Computed values

[DFT (PBEsol)] Sr₂HfNbO₆ [I4/m]: energy of formation = -3.21 eV per atom
[GW (G₀W₀@PBE)] Sc₂GaAl₃N₆ [P3m1]: computed smallest direct gap = 3.259 eV
[DFT (PBE)] Zr₄PtSi₃ [Pm]: energy of formation = -0.93 eV per atom
[HSE06@PBE] InAl₃O₆ [Cm], lattice parameters set to GaAl₃O₆ values: computed smallest direct gap = 4.617 eV
[DFT (PBE)] Ni₅Ga₂Al₃ [P4/mmm]: density of states within about 0.2 eV of the Fermi level = 0.419 states/eV per atom
[MACE-MPA-0 (machine-learned potential)] LiHfZr2 [Pmm2], +1.5% uniaxial strain along [001]: energy relative to the unstrained cell = 0.844 meV/atom, uniaxial stress, positive in tension = 0.878 GPa
[DFT (PBEsol)] cubic perovskite silver tantalate: computed band gap = 1.61 eV
[PW91] Sc2NbVAl4Sb4 [C222]: density of states within about 0.4 eV of the Fermi level = 0.547 states/eV per atom
[PET-OMat-S (machine-learned potential)] Ga₃NPAs [P3m1], ε_biax = +2.4% in the (112̄0) plane: volume = 19.2 Å³ per atom
[SevenNet-0 (machine-learned potential)] TiMo₂NiSi₄ [Pm], uniaxial [100] strain of -3% (remark: doubtful: it relaxed to a cell whose proportions differ from the given one's by over 8%): volume = 13.7 Å³ per atom
[rSCAN] wurtzite magnesium telluride, P = 1 GPa: volume = 32.9 Å³ per atom [experimental value: MgTe (P63mc) at ambient pressure: volume = 33.00 Å³/atom (diffraction)]
[SCAN] Cd₂SeTe [P3m1] (remark: doubtful: it includes the strain energy of another functional's geometry): energy of formation = -0.57 eV per atom
[DFT (PBE)] Nb₂AsP [Imm2], uniaxial [100] strain of -1%: longest distance from As to its first shell of neighbours = 2.633 Å, mean transverse strain = 0.318 %
[SevenNet-0+D3(BJ) (machine-learned potential)] GaAlO₃ [R3c]: energy relative to the R32 order = -6.877 meV/atom
[PET-OMAD-S (machine-learned potential)] Cd₅S₃Se₂ [Cm], ε_biax = +1.5% in the (001) plane: energy relative to the unstrained cell = 2.076 meV/atom, mean in-plane stress, positive in tension = 0.858 GPa
[DFT (PBEsol)] CdZnGa₄O₈ [F4̄3m], uniaxial [110] strain of -2.4% (remark: doubtful): hole mass (harmonic mean over directions) = 1.871 m_e
[DFT (PBEsol)] Ga₄SnSiO₁₀ [Amm2] (remark: without LO-TO splitting): top optical phonon = 847 cm⁻¹
[DFT (PBE)] ZrTiGe₂ [Pmmn] (remark: doubtful: it includes the strain energy of another functional's geometry): energy of formation = -0.53 eV per atom
[optB88-vdW] SnTiS2Se2 [P3m1]: energy of formation = -0.63 eV per atom
[DFT (PBEsol)] Cd₂MgS₃ [P3m1]: hole mass (harmonic mean over directions) = 0.395 m_e
[PET-MAD-S 1.6 (machine-learned potential)] YGa₂N₃ [P3̄m1]: volume = 11.0 Å³ per atom
[PBE+D3(BJ)] InSbSeTe₂ [C2/m]: mean distance from the In site to its 6 nearest neighbours = 2.951 Å
[DFT (PBE)] In₃GaP₄ [R3m] (remark: doubtful: it includes the strain energy of another functional's geometry): energy of formation = -0.25 eV per atom
[revPBE] La₂YLuO₆ [P3m1], +1.5% strain along the [112̄0] axis, no transverse cell relaxation (remark: doubtful): hole mass (harmonic mean over directions) = 3.986 m_e
[PET-OMat-S+D3(BJ) (machine-learned potential)] Cd₄Se₃Te [P3m1] (remark: without LO-TO splitting): top optical phonon = 193 cm⁻¹
[rev-vdW-DF2] Mo₂SSeTe₂ [P6̄m2], P6̄m2-type order, 14% pairs of dissimilar atoms: energy of formation = -0.50 eV per atom
[DFT (PBE)] Cu₂Si [P6₃/mmc], P = 6 GPa: lattice constant a = 4.062 Å, lattice constant c = 5.129 Å, density = 7.034 g/cm³, mean distance to the nearest neighbour = 2.418 Å, mean distance from the Si site to its 11 nearest neighbours = 2.564 Å
[DFT (PBE)] KNaCl₂ [P3̄m1], ε_biax = -0.75% in the (0001) plane: mean electron mass = 0.43 electron masses
[DFT (PBE)] ZnCdSSe [Pm], uniaxial [010] strain of +2%: mean electron mass = 0.10 electron masses
[DFT (PBEsol)] ScI₃O₉ [P6₃]: hole mass (harmonic mean over directions) = 3.272 m_e, shear modulus (Hill average) = 17.77 GPa, Young's modulus (Hill average) = 44.82 GPa, elastic constant C11 = 69.41 GPa, elastic constant C12 = 25.25 GPa
[rSCAN] Na2TeO [P31m] (remark: doubtful: it includes the strain energy of another functional's geometry): energy of formation = -1.03 eV per atom
[PBE0@PBE] ZrS₂ (zirconium disulphide), nanosheet, strained +1% along both in-plane axes: computed smallest direct gap = 3.544 eV